Simulation summary

cubic Ni7Ru in #229 was studied in DFT-PBEsol, where its electronic density of states near the Fermi level (within about 0.2 eV) equals 1.735 states/eV per atom, its spin polarization near the Fermi level equals -25.46 % and its largest single-site spin moment (m_max) equals 0.807 Bohr magnetons.
Within PET-OMat-S (machine-learned potential), rhombohedral Ni3Cu3Sn2 in #160 (at 5 GPa) is found to have a cell volume per atom of 13.2 Å3/atom.
rhombohedral Co3PO7 in #160 was studied in PBE+U, where its enthalpy of formation equals -1.72 eV atom⁻¹.
Within rev-vdW-DF2, trigonal HfSnSe4 in #164 (at 3 GPa) (remark: doubtful: the gap is so narrow that the bands may be crossed or inverted) is found to have a calculated energy gap of 0.14 eV.
L10 TiGa in #123 (at 3 GPa) was studied in r²SCAN+rVV10, where its electronic density of states near the Fermi level (within about 0.2 eV) equals 0.614 states/eV per atom and its average Fermi velocity equals 4.699 10⁵ m/s.
Within DFT-PBEsol, half-Heusler CePdBi is found to have a cell volume per atom of 25.5 Å3/atom.
Within DFT-PBEsol, hexagonal V10Sn3Si3 in #189 ((10-10)-plane biaxial strain: -3.6%) is found to have a cell volume per atom of 14.2 Å3/atom.
Within DFT-PBEsol, CuV2Se4 in Fd-3m is found to have an enthalpy of formation of -0.56 eV atom⁻¹.
Within DFT-PBEsol, hexagonal Sc2InPAs2 in #187 is found to have an electronic density of states near the Fermi level (within about 0.2 eV) of 0.262 states/eV per atom.
Within DFT (LDA), tetragonal CdZnO2 in #115 ((001)-plane biaxial strain: +2.4%) is found to have an E_strained − E_unstrained of 2.244 meV atom⁻¹ and an average in-plane stress (tensile positive) of 1.096 GPa.
Measurements on NaSbTe2 (cubic, Fm-3m) find a density of 5.24 g/cm³ (calculated from lattice parameters; quenched, metastable). trigonal NaSbTe2 in #156 was studied in DFT-PBEsol, where its unit-cell parameter a equals 5.200 angstrom, its c-axis lattice parameter equals 6.510 angstrom, its crystallographic density Dx equals 4.356 g cm⁻³, its mean distance to the closest neighbouring atom equals 2.881 angstrom and its minimum distance from Na to any other atom equals 3.003 angstrom.
Within DFT-PBE, monoclinic AgPd6AuSn4 in #12 ((001)-plane biaxial strain: +1%) is found to have an electronic density of states near the Fermi level (within about 0.4 eV) of 0.337 states/eV per atom.
Experimentally, unstrained NaAlSi (P4/nmm) has a volume of 21.03 Å³/atom (diffraction). tetragonal NaAlSi in #129 (under uniaxial strain of +0.75% in the [001] direction) was studied in DFT (LDA), where its cell volume per atom equals 19.9 Å3/atom.
Within DFT-PBEsol, orthorhombic ZrSi in #62 (using the TiSi cell parameters) is found to have a mean distance to the closest neighbouring atom of 2.452 angstrom and a mean bond length between the Zr site and its 7 nearest neighbours of 2.607 angstrom.
When LaTaO4 (P21/c) is measured, the highest zone-centre phonon is 832 cm⁻¹ (polycrystal, 97.5% dense, infrared reflectivity fit). LaTaO4 in P-4m2 was studied in DFT-PBE (remark: without LO-TO splitting), where its ω_max(Γ) equals 626 1/cm.
Within DFT-PBEsol, In4AlSb5 in Imm2 (at 2 GPa) is found to have a maximum distance from In to its first-shell neighbors of 2.791 angstrom and a change in cell volume of -4.065 %.